Computed values

## CS2 (carbon disulfide) (space group Cmce, orthorhombic), +4.5% biaxial strain in (010), no Poisson relaxation
rVV10 results
energy relative to the unstrained cell: 4.499 meV/atom
mean in-plane stress, positive in tension: 0.625 GPa

## C14H16N2Se6 (space group P-1, triclinic), pressurized to 4 GPa
HISS results
calculated band gap: 1.54 eV

## Zn3SeTe2 (space group C222, orthorhombic), (001)-plane biaxial strain: +0.75%
MACE-MPA-0 (machine-learned potential) results
volume: 25.1 Å³ per atom

## Mo2Ag3Co3 (space group Amm2, orthorhombic)
WC results
density of states within about 0.2 eV of the Fermi level: 1.062 states/eV per atom
spin polarisation near the Fermi level: -0.42 %
largest spin moment on one atom: 0.566 μB

## Ir2NiCuAl2 (space group P4mm, tetragonal), uniaxial strain ∥ [110]: -1.2%
DFT (LDA) results
density of states within about 0.4 eV of the Fermi level: 0.540 states/eV per atom

## V2Si2O7 (space group Fd-3m, cubic)
PET-OMat-S (machine-learned potential) results
remark: without LO-TO splitting
highest zone-center phonon frequency: 876 cm⁻¹

## Y7Ni2TeSe (space group Imm2, orthorhombic), uniaxial strain ∥ [001]: -1%
DFT-r2SCAN results
calculated band gap: 0.00 eV

## CsRbZnH4 (space group Cmcm, orthorhombic)
DFT-r2SCAN results
shear modulus (Hill average): 10.94 GPa
Young's modulus (Hill average): 26.88 GPa
Poisson's ratio (Hill average): 0.228
longitudinal speed of sound in a polycrystal: 2.816 km/s
transverse speed of sound in a polycrystal: 1.671 km/s

## C17H10N5O8Se4 (space group P-1)
r²SCAN+D3(BJ) results
remark: doubtful
mean electron effective mass: 6.00 electron masses

## CoPt3Ni2Si3 (space group Imm2, orthorhombic), under uniaxial strain of +1.5% in the [001] direction, other dimensions fixed
DFT-r2SCAN results
density of states within about 0.2 eV of the Fermi level: 0.648 states/eV per atom
energy relative to the unstrained cell: 2.960 meV/atom
uniaxial stress, positive in tension: 4.426 GPa

## MgHg2Se3 (space group Cc)
DFT-r2SCAN results
mean electron effective mass: 0.07 electron masses

## K2N2Cl (space group C2/m)
PET-OMAD-S (machine-learned potential) results
shear modulus (Hill average): 11.08 GPa
Young's modulus (Hill average): 27.50 GPa
Poisson's ratio (Hill average): 0.240
longitudinal speed of sound in a polycrystal: 4.008 km/s
transverse speed of sound in a polycrystal: 2.343 km/s
elastic Debye temperature: 270.8 K

## Ga6PAs5 (space group C2, monoclinic), uniaxial strain ∥ [100]: +1%
DFT-PBEsol results
volume: 22.3 Å³ per atom

## C16H10HgN4O2 (space group P-1, triclinic), pressurized to 4 GPa
M06-SX results
calculated band gap: 2.55 eV

## Zn6STeSe4 (space group C2/m, monoclinic)
PET-MAD-S 1.6 (machine-learned potential) results
shear modulus (Hill average): 35.72 GPa
Young's modulus (Hill average): 91.34 GPa
Poisson's ratio (Hill average): 0.279
longitudinal speed of sound in a polycrystal: 4.313 km/s
transverse speed of sound in a polycrystal: 2.389 km/s
elastic Debye temperature: 296.0 K

## Pb3Si (space group Pmma, orthorhombic)
DFT-r2SCAN results
density of states within about 0.2 eV of the Fermi level: 0.232 states/eV per atom

## TiTa4Re5 (space group P4/mmm)
DFT-PBEsol results
density of states within about 0.2 eV of the Fermi level: 0.484 states/eV per atom
shear modulus (Hill average): 135.6 GPa
Young's modulus (Hill average): 351.4 GPa
elastic constant C11: 495.1 GPa
elastic constant C12: 185.0 GPa
elastic constant C13: 183.4 GPa

## Sn9C7 (space group P3m1, trigonal)
rev-vdW-DF2 results
volume: 18.1 Å³ per atom

## Au3Al (space group I4/mmm, tetragonal), lattice parameters set to Pd3Al values
DFT-r2SCAN results
reflectance at 589 nm: 68.04 %
refractive index at 589 nm: 1.227
extinction coefficient at 589 nm: 3.225
refractive index at 193 nm: 1.582
extinction coefficient at 193 nm: 1.386

## YHBrI (space group P-3m1, trigonal)
PET-MAD-S 1.6+D3(BJ) (machine-learned potential) results
elastic constant C44: 7.57 GPa
Poisson's ratio (Hill average): 0.235

## H4MnBi3NS6 (space group R3, rhombohedral)
DFT-r2SCAN results
formation energy: -0.43 eV per atom

## YbBr2 (space group P-3m1)
r²SCAN+D3(BJ) results
volume: 31.7 Å³ per atom
lab value: YbBr2 (Pnnm): volume 33.46 Å³/atom (diffraction)

## AlSeCl (space group Pmmn, orthorhombic), pressurized to 1 GPa
DD-r²SCANH results
calculated band gap: 2.67 eV

## Rb2ZnSnTe4 (space group I-42m)
DFT-PBEsol results
remark: without LO-TO splitting
highest zone-center phonon frequency: 196 cm⁻¹

## CrPt4Cu3 (space group I4/mmm, tetragonal)
MACE-MPA-0 (machine-learned potential) results
volume: 14.0 Å³ per atom

## C15 LaNi2 (space group Fd-3m)
DFT-r2SCAN results
density of states within about 0.2 eV of the Fermi level: 0.565 states/eV per atom
shear modulus (Hill average): 30.72 GPa
Young's modulus (Hill average): 84.30 GPa
elastic constant C11: 145.8 GPa
elastic constant C12: 92.16 GPa
elastic constant C44: 33.61 GPa

## Re2Se3Te (space group P3m1, trigonal)
rev-vdW-DF2 results
formation energy: 0.00 eV per atom

## Rb2CaF2I2 (space group I4/mmm, tetragonal)
SevenNet-0 (machine-learned potential) results
bulk modulus: 16 GPa

## Hf3Sc3Rh4In6 (space group Amm2, orthorhombic)
revTPSS results
remark: doubtful: it includes the strain energy of another functional's geometry
formation energy: -0.63 eV per atom

## Ba2Pt3AuSn4 (space group P-4m2, tetragonal)
r²SCAN+D3(BJ)+SOC results
volume: 24.2 Å³ per atom

## K2NaTa3O9 (space group P-3m1, trigonal)
DFT-r2SCAN results
remark: doubtful
hole mass (harmonic mean over directions): 1.509 m_e

## ZnHgV2O7 (space group C2/m), C2 order with 67% unlike pairs
DFT-HSE06 results
remark: doubtful: it includes the strain energy of another functional's geometry
energy relative to the C2 order with 100% unlike pairs: 3.244 meV/atom